Simulation summary

[revPBE] tetragonal CrN [I4/mmm, no. 139]: largest spin moment on one atom = 2.131 μB; vs experiment: CrN (orthorhombic antiferromagnetic, Pnma): ordered moment = 2.36 μB (for Cr, neutron diffraction)
[PET-OMat-S (machine-learned potential)] tetragonal CuRuWTi [P4mm, no. 99]: bulk modulus = 203 GPa
[rev-vdW-DF2] SnCdTe2 [P4/nmm], at 4 GPa: density = 7.216 g/cm³, mean distance to the nearest neighbour = 2.986 Å, mean distance from the Cd site to its 3 nearest neighbours = 2.996 Å
[SevenNet-l3i5 (machine-learned potential)] orthorhombic VAlNa₄O₆ [F222, no. 22]: lowest optical phonon at the zone centre (negative if imaginary) = -111.8 cm⁻¹
[PBE] trigonal Ga₂NP [P3m1, no. 156], on the lattice of Al2NP: lowest optical phonon at the zone centre (negative if imaginary) = 84.31 cm⁻¹
[PBE] monoclinic LiPSe₂ [Cc, no. 9], +2.4% biaxial strain in the (100) plane, other dimensions held: hole mass (harmonic mean over directions) = 0.813 m_e, energy relative to the unstrained cell = 4.055 meV/atom, mean in-plane stress, positive in tension = 1.193 GPa
[LDA] monoclinic MoTiS₄ [Cm, no. 8]: energy of formation = -1.15 eV/atom
[PBEsol] Sn2ZrTiO6 [Amm2]: mean electron mass = 0.32 m_e
[MACE-MPA-0 (machine-learned potential)] tetragonal Fe₂CaP₂ [I4/mmm, no. 139], at 2.5 GPa (remark: doubtful: it relaxed to a cell whose proportions differ from the given one's by over 8%): volume = 14.5 Å³/atom; vs experiment: Fe2CaP2 (I4/mmm) at ambient pressure: volume = 14.84 Å³/atom (diffraction)
[AM05] Ca2CuO3 [Immm], on the lattice of Sr2CuO3: density of states within about 0.2 eV of the Fermi level = 0.128 states/eV per atom
[GW (G0W0@PBE)] t-ZrO₂, -1% biaxial strain in the (001) plane: calculated smallest direct gap = 5.662 eV; vs experiment: ZrO2 (tetragonal, P42/nmc): smallest direct gap = 5.87 eV (film, nanostructure, 5 nm layers in Al2O3 nanolaminate, Al2O3 absorption subtracted, optical transmission and reflection)
[r²SCAN] cubic Li₂Mg [Fd3̄m, no. 227], +2% biaxial strain in the (001) plane, other dimensions held (remark: without LO-TO splitting): top optical phonon = 482 cm-1
[PET-OMAD-S (machine-learned potential)] Zr3CN2 [P-3m1]: lowest optical phonon at the zone centre (negative if imaginary) = 137.4 cm⁻¹
[r²SCAN] hexagonal Na₂Ba₂CS [P6̄m2, no. 187]: mean electron mass = 0.26 m_e
[PET-MAD-S 1.6 (machine-learned potential)] LiAgIn2 [F-43m] (remark: without LO-TO splitting): top optical phonon = 234 cm-1
[RPBE] hexagonal HfTaC₂ [P6̄m2, no. 187]: energy of formation = -0.68 eV/atom
[r2SCAN+rVV10] orthorhombic SiGe [Pmma, no. 51], -2.4% biaxial strain in the (100) plane: energy relative to the unstrained cell = 16.04 meV/atom, mean in-plane stress, positive in tension = -5.152 GPa
[PBE] orthorhombic Hf₃CaBa₂O₉ [Amm2, no. 38], +1.2% uniaxial strain along [100]: calculated band gap = 3.60 eV
[PBE] tetragonal Mo₂NbHf₂C₅ [I4/mmm, no. 139]: density = 10.24 g/cm³, mean distance to the nearest neighbour = 2.212 Å, lattice constant a = 3.186 Å, lattice constant c = 22.43 Å, mean distance from the Hf site to its 6 nearest neighbours = 2.268 Å
[PW91] HfNiSi [F-43m]: lowest optical phonon at the zone centre (negative if imaginary) = 233.3 cm⁻¹
[PBEsol] rhombohedral Hg₂SeTe [R3m, no. 160]: lowest optical phonon at the zone centre (negative if imaginary) = 19.97 cm⁻¹
[PBE+D4] Ga4Al4As7Sb [Pm], -1% uniaxial strain along [001]: hole mass (harmonic mean over directions) = 0.148 m_e
[revPBE] rhombohedral TaSTe [R3m, no. 160]: density of states within about 0.2 eV of the Fermi level = 0.955 states/eV per atom, mean Fermi velocity = 2.202 10⁵ m/s
[PET-OMAD-S (machine-learned potential)] hexagonal Bi₃La₅ [P6₃/mcm, no. 193]: volume = 33.2 Å³/atom